HfZrMo4O16 (space group Pm) (under biaxial strain of +1.6% in the (001) plane) was studied in DFT (r2SCAN), where its E(ε) − E(0) equals 2.827 meV/atom and its avg. in-plane stress (+ = tension) equals 1.710 GPa. Within DFT (r2SCAN), In4AlN5 (space group Cm) is found to have a shortest bond length from In to its first coordination sphere of 2.146 Å and a largest In–ligand distance in the first coordination shell of 2.189 Å. C20H19NO4 (space group P-1) was studied in RS-DDH, where its theoretical E_g^dir equals 3.843 eV. Within DFT (r2SCAN), TiCuB (space group P-3m1) (under biaxial strain of -3% in the (0001) plane) (remark: doubtful: the average over energy may be far from the value at the Fermi level itself, and can even change the other way) is found to have a density of states within about 0.2 eV of the Fermi energy of 0.512 states/eV per atom. Ti2NbMoS8 (space group Pmm2) (-2% [100] uniaxial strain) was studied in rev-vdW-DF2, where its theoretical band gap equals 0.00 eV. RePd12 (space group Im-3) was studied in GFN1-xTB (tight binding), where its lowest optical-branch frequency at the BZ center (negative for an imaginary mode) equals 70.38 cm^-1. SrPd2AsP3 (space group Imm2) was studied in hybrid DFT (HSE06), where its cell volume per atom equals 20.2 A^3/atom. Experiment gives Pu2O2S (P-3m1) a volume of 18.13 Å³/atom (diffraction). Pu2O2S (plutonium(III) oxysulfide) (space group P-3m1) was studied in optPBE-vdW, where its cell volume per atom equals 17.4 A^3/atom. Experiment gives NpAl3 (Pm-3m) an ordered moment of 1.3 μB (polycrystal, for Np, neutron diffraction and 237Np Mössbauer spectroscopy). Within DFT (LDA), NpAl3 (space group Pm-3m) (remark: not the ground state) is found to have a density of states within about 0.2 eV of the Fermi energy of 1.853 states/eV per atom, a Fermi velocity averaged over the Fermi surface of 1.179 10⁵ m/s, a spin polarization near the Fermi level of 76.13 % and a maximum atom-resolved spin moment of 3.303 μ_B. Within DFT (r2SCAN), LuSF (space group R-3m) (under +3.38% shear between [0001] and [11-20]) is found to have a mean nearest-neighbour distance of 2.477 Å, a shortest bond length from S to its first coordination sphere of 2.669 Å and a largest S–ligand distance in the first coordination shell of 2.703 Å. Within rMS-RPBEl, Zr2Si (space group I4/mcm) (+1.5% uniaxial strain along [001], other dimensions held) is found to have a density of states within about 0.2 eV of the Fermi energy of 0.564 states/eV per atom, an E(ε) − E(0) of 3.235 meV/atom and a uniaxial stress (+ tensile, − compressive) of 3.448 GPa. Pd2Pt6In (space group Imm2) was studied in DFT (PBEsol), where its density of states within about 0.2 eV of the Fermi energy equals 1.029 states/eV per atom. BaCF (space group C2/m) was studied in r2SCAN+D3(BJ) (remark: doubtful: it includes the strain energy of another functional's geometry), where its formation energy from the elements equals -2.15 eV per atom. C4H12F4O2Se2Sn2 (space group P-1) (-2.4% [100] uniaxial strain) was studied in HSE06+D3, where its theoretical band gap equals 4.77 eV. Within MS0, MoN (molybdenum mononitride) (space group Pnma) is found to have a density of states within about 0.4 eV of the Fermi energy of 0.383 states/eV per atom. When Cu (Fm-3m) is measured, the bulk modulus is 140 GPa (cold-drawn). hcp copper (space group P63/mmc) was studied in DFT (LDA), where its bulk modulus B_0 equals 198 GPa. Mg2SnHg2S5 (space group R3m) (at 12 GPa) was studied in DFT (PBEsol), where its density of states within about 0.2 eV of the Fermi energy equals 0.136 states/eV per atom. TiZnGa (space group P63/mmc) was studied in r2SCAN+D3(BJ)-ATM, where its formation energy from the elements equals -0.40 eV per atom. Within mBEEF, SrY2F8 (space group P4/mmm) (remark: doubtful) is found to have a hole eff. mass (directional harmonic avg.) of 2.900 m₀. Y2O (space group P-3m1) was studied in SCAN+rVV10, where its formation energy from the elements equals -2.06 eV per atom. Within DFT (r2SCAN), CaSnZn2O4 (space group Pmm2) is found to have a D_calc of 4.577 g/cm3, a mean nearest-neighbour distance of 2.042 Å, an a of 3.586 Å, a lattice parameter b of 7.056 Å, a c lattice constant of 5.068 Å and an average Ca-site bond length (4 nearest neighbors) of 2.233 Å. Hf4InSn (space group Cmmm) was studied in DFT (r2SCAN), where its density of states within about 0.2 eV of the Fermi energy equals 0.430 states/eV per atom. Within DFT (r2SCAN), BaLaFe4O7 (space group I-4) is found to have a maximum atom-resolved spin moment of 3.724 μ_B. In the lab, unstrained ScN (rock salt, Fm-3m) shows a band gap of 1.2 eV (ARPES). Within DFT (LDA), rock-salt scandium mononitride (under biaxial strain of +1.5% in the (110) plane) is found to have a theoretical band gap of 0.00 eV.